Calculated properties

| formula | space group | case | theory | remark | result | measured |
|---|---|---|---|---|---|---|
| smithsonite (zinc carbonate) | R-3c | - | r2SCAN | - | crystal density 4.440 g/cm^3; ⟨d_NN⟩ 1.454 Å; unit cell dimension a 4.661 Å; lattice constant c 14.95 Å; average distance from the Zn site to its 6 nearest neighbors 2.109 Å | density = 4.4 g/cm³ (hexagonal, 293 K), a = 4.653, c = 15.025 Å (calcite type (smithsonite), 299 K, X-ray diffraction) |
| Ta2O5 | Cmmm | - | LDA | - | volume per atom 13 Å³ per atom | Ta2O5 (Pmmm): volume = 12.73 Å³/atom (diffraction) |
| Sr2TiSnO6 | Pmm2 | - | PBEsol | - | computed band gap 2.3 eV | - |
| Na2Mn3VO8 | R-3m | - | LDA | - | computed band gap 0.0 eV | - |
| Cs3HBr2 | P-6m2 | - | LDA | - | polycrystalline shear modulus in the Voigt-Reuss-Hill approximation 5.04 GPa; aggregate Young's modulus Y (VRH) 13.59 GPa; elastic constant C11 17.06 GPa; elastic constant C12 11.53 GPa; elastic constant C13 11.78 GPa | - |
| Sn5GeSi10 | P2 | +2% (100) biaxial strain | GFN1-xTB (tight binding) | - | energy relative to the unstrained structure 5.430 meV per atom; average in-plane normal stress (+ tensile, − compressive) 1.737 GPa | - |
| As4SeS | Pc | under 3 GPa | r2SCAN+D3(BJ) | - | volume per atom 20 Å³ per atom | - |
| HgInAlTe4 | I-4 | +1.2% uniaxial strain along [110] | MACE-MPA-0 (machine-learned potential) | - | volume per atom 36 Å³ per atom | - |
| Sn2S3Se | P21/m | - | PBE+D3(BJ) | - | unit cell dimension a 6.421 Å; lattice constant b 3.713 Å; lattice constant c 11.73 Å; crystal density 4.901 g/cm^3; ⟨d_NN⟩ 2.607 Å; interaxial angle β in the conventional cell 90.06 degrees | - |
| WMoS3Se | P3m1 | -2% (0001) biaxial strain | GFN1-xTB (tight binding) | - | volume per atom 17 Å³ per atom | - |
| Ti4Ni3P8 | P-4m2 | - | PET-OMat-S (machine-learned potential) | - | min. optical phonon freq. at Γ (imag. as negative) 71.34 cm-1 | - |
| W4S5Se3 | Pm | Pm chemical order, 18% hetero-pairs | LDA | doubtful: it includes the strain energy of another functional's geometry | E − E(Pm order, 25% unlike pairs) 3.305 meV per atom | - |
| L12-ordered FeAu3 | - | - | PBEsol | not the ground state | density of states within about 0.2 eV of the Fermi energy 1.518 states/eV per atom; spin polarisation of the electronic states near the Fermi level -81.68 %; elastic constant C11 171.5 GPa; elastic constant C12 162.8 GPa; elastic constant C44 -4.00 GPa; largest atomic spin magnetic moment 3.017 μ_B | FeAu3 (alloy, Fm-3m): ordered moment = 3 μB (for Fe, SQUID magnetometry) |
| Sc4InGaN6 | C2/m | -4.5% biaxial strain in the (001) plane | PBE | - | volume per atom 11 Å³ per atom | - |
| NaCl-type silver(I) fluoride | - | - | PET-MAD-S 1.6 (machine-learned potential) | - | volume per atom 15 Å³ per atom | volume = 14.89 Å³/atom (diffraction) |
| NiAg4 | C2/m | - | SevenNet-0 (machine-learned potential) | - | heat of formation 0.1 eV/atom | - |
| HfCo6Ge6 | P6/mmm | +2.4% biaxial strain in the (0001) plane, other dimensions held | PBEsol | - | ⟨d_NN⟩ 2.440 Å; minimum distance from Hf to its nearest neighbors 2.607 Å; first-shell Hf bond distance (max.) 3.189 Å | - |
| Cd2SSe | P-4m2 | - | MACE-MPA-0 (machine-learned potential) | - | polycrystalline shear modulus in the Voigt-Reuss-Hill approximation 13.40 GPa; aggregate Young's modulus Y (VRH) 36.52 GPa; elastic constant C11 67.77 GPa; elastic constant C12 25.60 GPa; elastic constant C13 40.03 GPa; elastic constant C33 52.86 GPa | - |
| Y2Sc2AlInN6 | P2/m | -4.5% biaxial (001) strain at constant perpendicular cell length | r2SCAN | - | ⟨d_NN⟩ 2.203 Å; minimum distance from N to its nearest neighbors 2.126 Å; first-shell N bond distance (max.) 2.313 Å | - |
| Ge5Si9 | R3m | - | LDA | - | average electron effective mass 0.26 m_e | - |
| InAlGa2O6 | Cm | - | SevenNet-l3i5 (machine-learned potential) | - | min. optical phonon freq. at Γ (imag. as negative) 88.23 cm-1 | - |
| Ag4MnNi3O8 | R-3m | - | PBE+U | - | heat of formation -0.9 eV/atom | - |
| In4Ga2PAs5 | C2 | +1.5% biaxial (001) strain at constant perpendicular cell length | PBE | - | energy relative to the unstrained structure 4.438 meV per atom; average in-plane normal stress (+ tensile, − compressive) 1.677 GPa | - |
| lithium iron nitride | Ibam | - | PET-OMat-S (machine-learned potential) | - | min. optical phonon freq. at Γ (imag. as negative) 145.2 cm-1 | - |
| V3Se4S2 | - | sheet | PBEsol | - | density of states within about 0.2 eV of the Fermi energy 0.612 states/eV per atom; spin polarisation of the electronic states near the Fermi level -6.60 %; largest atomic spin magnetic moment 0.385 μ_B | - |
| CaPbTi2O6 | I-42m | - | MACE-MPA-0 (machine-learned potential) | without LO-TO splitting | highest phonon wavenumber at q = 0 (without LO–TO splitting) 777 cm-1 | - |
| ZrTa3Si8 | Amm2 | - | SevenNet-l3i5 (machine-learned potential) | without LO-TO splitting | highest phonon wavenumber at q = 0 (without LO–TO splitting) 384 cm-1 | - |
| C14 ScFe2 | - | -2% (10-10) biaxial strain | PET-OMat-S (machine-learned potential) | - | volume per atom 14 Å³ per atom | unstrained ScFe2 (Fd-3m): volume = 14.53 Å³/atom (diffraction) |
| calcium orthostannate | Pbam | -1% axial strain in the [001] direction | rigid-ion Morse (force field) | - | energy relative to the unstrained structure 0.829 meV per atom; uniaxial stress (tension positive) -2.027 GPa | - |
| HfZr3O8 | P-4m2 | - | PBEsol | - | volume per atom 11 Å³ per atom | - |
| NaCoGe3O8 | Pc | - | PBE+U | - | net magnetization 0.3 Bohr magnetons per atom | - |
| BeGeF4 | Pnma | - | LAK | doubtful | hole effective mass (harmonic mean over directions) 4.363 m_e | - |